SnHfO3 (R-3), (0001) plane strained biaxially by -3% | optB88-vdW | volume 17 Å³/atom
delta2-MoN | PBE | volume 10 Å³/atom; vs experimental value: MoN (P63mc): volume 10.01 Å³/atom (diffraction)
β-LiAl | PBEsol+SOC | density of states within about 0.2 eV of the Fermi level 0.185 states/eV per atom | mean Fermi velocity 5.386 10⁵ m/s
SrPdGa3 (Cmcm) | MS2 | density of states within about 0.2 eV of the Fermi level 0.302 states/eV per atom
Ni2TeCS2 (P21), +1% biaxial strain in the (001) plane | LDA | theoretical band gap 0.0 eV
α-MoB2 (P6/mmm) | SCAN | formation energy -0.2 eV/atom; vs experimental value: formation enthalpy -96.2 kJ/mol, or -0.332 eV/atom (hexagonal, 298 K)
InAlNSb (Cm) | PET-MAD-S 1.6 (machine-learned potential) (remark: doubtful: it relaxed to a cell whose proportions differ from the given one's by over 8%) | formation energy 0.3 eV/atom
Cu2NiSn (F-43m) | PBEsol | volume 13 Å³/atom; vs experimental value: Cu2NiSn (Fm-3m): volume 13.26 Å³/atom (diffraction)
HfTiMoN3 (P3m1), -1.5% biaxial strain in the (11-20) plane | PET-OMat-S (machine-learned potential) | volume 10 Å³/atom
Ge7Si5 (P3m1), -3% biaxial strain in the (10-10) plane | PBE | volume 21 Å³/atom
B20 CoSi | PBEsol | volume 11 Å³/atom
NaCl, at a pressure of 2 GPa | GW (G₀W₀@PBE) | theoretical smallest direct gap 8.399 eV; vs experimental value: NaCl (rocksalt, Fm-3m) at ambient pressure: band gap 8.4 eV (80 K, direct, Γ15(3/2)-Γ1 interband threshold, optical absorption)
LuCo3P2 (P6/mmm) | r2SCAN | net magnetic moment 0.0 μB/atom
Ag2CuSn (P3m1), at 4 GPa | r2SCAN | volume 17 Å³/atom
HfZr2N3 (P-6m2), (0001) plane strained biaxially by +1% | RPBE | theoretical band gap 0.0 eV
HfZr2GeO8 (Amm2), at 3 GPa | PBE0@PBE | theoretical band gap 5.0 eV
MgNb2O6 (P-421m), ε = +2.25% along [110], all other strain components zero | HSE06@PBE | theoretical band gap 4.4 eV; vs experimental value: unstrained MgNb2O6 (Pbcn): optical gap 4.2 eV (single crystal, 15 K, optical absorption edge)
CoAuSn2 (P-3m1), on the lattice of CoCuSn2 | r2SCAN | density of states within about 0.2 eV of the Fermi level 0.447 states/eV per atom | mean Fermi velocity 7.444 10⁵ m/s
BaTe3 (P-421m), ε_[100] = +2.4%, uniaxial | PBE (remark: without LO-TO splitting) | highest zone-center phonon frequency 148 cm-1
AuInClBr (Amm2), on the lattice of AgInClBr | optB88-vdW | theoretical band gap 0.0 eV
Li14Co2O9 (P-3) | PBE+U | lattice constant a 5.779 Å | lattice constant c 8.025 Å
NaLiS2 (P63/mmc) | LDA | hole mass (harmonic mean over directions) 0.654 m_e | elastic constant C11 62.24 GPa | elastic constant C12 32.11 GPa | elastic constant C13 18.78 GPa | elastic constant C33 71.12 GPa
WRh (P4/mmm) | PBE | elastic constant C13 192.2 GPa | elastic constant C33 493.1 GPa | elastic constant C44 189.0 GPa | Poisson's ratio (Hill average) 0.275 | longitudinal speed of sound in a polycrystal 5.621 km/s | transverse speed of sound in a polycrystal 3.133 km/s
Ca2ScFe3O8 (P4/mmm) | PBE+U | largest spin moment on one atom 4.160 μB